Calculated properties

rev-vdW-DF2 gives a two-dimensional structure of hexagonal BN (No. 187) (4 layers) (remark: doubtful) an IP of 6.05 eV.
LDA predicts that N substituting for O in antifluorite K2O (Fm-3m) (1 in 8) has a net μ_spin per cell of 1 Bohr magnetons and a maximum site-projected spin moment of 0.982 Bohr magnetons.
PBE gives the (100) monoclinic Ga2Al3Sb5 surface (No. 5) (19.4 Å film) a conduction band minimum below the vacuum level of 4.01 eV.
HSE06@PBE gives the (010) monoclinic SnSiO4 surface (No. 7) (16.0 Å film) an IP of 9.65 eV.
PBE predicts that a two-dimensional structure of Re2CrMoO12 has a mean distance to the closest neighbouring atom of 1.784 Å, a thickness t measured between outermost atomic centres of 6.246 Å, a lattice parameter a of 7.476 Å, a unit-cell parameter b of 7.492 Å, an average nearest-neighbor distance for molybdenum atoms of 1.676 Å and an average nearest-neighbor distance for chromium atoms of 1.555 Å.
PET-OMat-S+D3(BJ) (machine-learned potential) predicts that hexagonal CdTe has an atomic volume of 34.7 A^3/atom. Measurements on CdTe (F-43m) find a volume of 34.01 Å³/atom (diffraction).
PBEsol gives the (11-20) trigonal Cu2InAlO4 surface (No. 164) (7.7 Å film) a mean distance to the closest neighbouring atom of 1.871 Å, a height difference between the highest and lowest nuclei in the film of 6.624 Å and a shortest interatomic distance of 1.790 Å.
PBEsol predicts that a neutral vacancy on the La sublattice in orthorhombic LaTeCl (No. 62) (24-atom cell) has a mean outward relaxation of the nearest neighbours around the defect of 0.063 Å and a displacement d_max of the most displaced host atom of 0.271 Å.
PBEsol predicts that a Mo-for-Cr substitution in rock-salt CrN (No. 225) (1 in 16) (remark: not the ground state) has a mean density of states in a window of roughly ±0.4 eV centred on E_F of 0.844 states/eV per atom, a spin polarization near the Fermi level of 41.47 %, a net μ_spin per cell of 28.48 Bohr magnetons and a maximum site-projected spin moment of 1.871 Bohr magnetons.
LDA gives a two-dimensional structure of rhombohedral MoS2 (2 layers) (remark: doubtful) a m_e* of 0.76 m_e.
MACE-MPA-0+D3(BJ) (machine-learned potential) predicts that rhombohedral NaLiN2O6 (No. 148) has an atomic volume of 11.2 A^3/atom.
PBE0@PBE predicts that greenockite (CdS) has a calculated energy band gap of 2.88 eV. When CdS (P63mc) is measured, the band gap is 2.41 eV (wurtzite, 300 K).
r2SCAN+rVV10 gives a neutral Mn vacancy in a sheet of H2MnO2 (35-atom cell) (remark: not the ground state) a net μ_spin per cell of 28 Bohr magnetons and a maximum site-projected spin moment of 4.556 Bohr magnetons.
PBE predicts that trigonal Li2MgAg3 (No. 164) has a calculated energy band gap of 0.00 eV.
PBE predicts that the (100) tetragonal SrFe2As2 surface (No. 139) (7.9 Å film) has a mean distance to the closest neighbouring atom of 2.518 Å, a height difference between the highest and lowest nuclei in the film of 6.542 Å and a shortest interatomic distance of 2.325 Å.
r2SCAN gives neutral Cu on the Ta site in sulvanite-type Cu3TaSe4 (32-atom cell) a mean outward relaxation of the nearest neighbours around the defect of -0.041 Å and a displacement d_max of the most displaced host atom of 0.063 Å.